Computed values

Q: What does rVV10 give for HBiS$_2$ in C2/m?
A: The conduction-band effective mass is 0.20 m0.

Task: estimate the LDA result for Zr$_4$Te$_3$Se in I4mm.
Answer: formation enthalpy -1.0 eV atom⁻¹

Q: What does SCAN+rVV10 give for PdSnSeS$_2$ in C2/m?
A: The conduction-band effective mass is 0.35 m0.

Task: estimate the r²SCAN result for Cs$_2$K$_2$BeBi$_2$ in R$\bar{3}$m.
Answer: formation enthalpy -0.4 eV atom⁻¹

Task: estimate the MS0 result for CaZrCu$_2$ in P4/mmm.
Answer: density of states within about 0.2 eV of the Fermi energy 0.867 states/eV per atom

Task: estimate the optB88-vdW result for Ta$_2$WVC$_4$ in Pmm2.
Answer: density of states within about 0.2 eV of the Fermi energy 0.771 states/eV per atom

Q: What does GGA-PBEsol give for InTiF$_5$ in Imm2 (remark: doubtful)?
A: The conduction-band effective mass is 3.18 m0.

Q: What does r²SCAN give for HfZrP$_2$S$_2$ in Imm2 (using the HfZrAs$_2$S$_2$ cell parameters)?
A: The lowest zone-center optical phonon frequency (negative if imaginary) is 94.33 cm^-1.

Q: What does GGA-PBEsol give for MgAg2SiS4 in P-42m (remark: doubtful)?
A: The conduction-band effective mass is 0.23 m0.

Task: estimate the GGA-PBEsol result for Pb$_2$Zn$_2$S$_3$Te in Pm.
Answer: B$_0$ 46 GPa

Task: estimate the GGA-PBEsol result for LiCuGa$_2$Se$_4$ in I$\bar{4}$.
Answer: calculated band gap E$_g$ 0.9 eV

Q: What does HSE give for CaIrRuSi2 in I-4m2 (remark: without LO-TO splitting)?
A: The maximum zone-center phonon frequency (no LO-TO splitting) is 406 cm^-1.

Q: What does MACE-MPA-0 (machine-learned potential) give for CoNi$_3$Pt$_2$ in P3m1?
A: The V/N is 13 Å³ per atom.

Task: estimate the MS2 result for Ag$_2$HfZn$_3$ in P4/mmm (remark: doubtful: it includes the strain energy of another functional's geometry).
Answer: formation enthalpy -0.1 eV atom⁻¹

Q: What does HSE give for Cd2HfZn3 in P4/mmm?
A: The density of states within about 0.2 eV of the Fermi energy is 0.254 states/eV per atom.

Q: What does PET-OMAD-S (machine-learned potential) give for Ti2GeSi3 in P4/nmm?
A: The formation enthalpy is -0.4 eV atom⁻¹.

Q: What does PET-OMat-S (machine-learned potential) give for CoAg$_5$ in Cmmm (remark: not the ground state; without LO-TO splitting)?
A: The maximum zone-center phonon frequency (no LO-TO splitting) is 174 cm^-1.

Q: What does LDA+SOC give for TaO in R$\bar{3}$m (using the VO cell parameters)?
A: The lowest zone-center optical phonon frequency (negative if imaginary) is 474.1 cm^-1.

Task: estimate the SCAN result for YCoC$_2$ in Amm2 (remark: doubtful: it includes the strain energy of another functional's geometry).
Answer: formation enthalpy -0.4 eV atom⁻¹

Task: estimate the PET-OMat-S (machine-learned potential) result for V$_2$Mn$_3$Al in Cmmm (-0.8% strain applied along the [100] axis).
Answer: strain energy 0.574 meV per atom and σ (uniaxial, tension positive) -1.881 GPa

Task: estimate the r²SCAN result for CoNiCuSn$_2$ in P3m1 (-1% equibiaxial strain in (11$\bar{2}$0)).
Answer: density of states within about 0.2 eV of the Fermi energy 0.543 states/eV per atom, strain energy 2.378 meV per atom and mean in-plane normal stress in the tension-positive convention -2.506 GPa

Task: estimate the HSE result for LaHfSbO$_6$ in P312.
Answer: calculated band gap E$_g$ 5.2 eV

Task: estimate the r²SCAN result for BaBiSbO$_6$ in P312.
Answer: lowest zone-center optical phonon frequency (negative if imaginary) 88.61 cm^-1, ⟨ε$_∞$⟩ 3.631, n$_{avg}$ (long-wavelength limit, mean over directions) 1.906 and Δn (n$_e$ − n$_o$) -0.229

As measured, Ca2Pd3Ga (R-3m) has a = 5.633 Å (single crystal, single-crystal X-ray diffraction).
Q: What does r²SCAN give for Ca$_2$Pd$_3$Ga in R$\bar{3}$m?
A: The unit-cell edge length a is 5.626 Å, the unit cell dimension c is 12.31 Å, the D$_{calc}$ is 6.928 g/cc and the mean nearest-neighbor separation is 2.745 Å.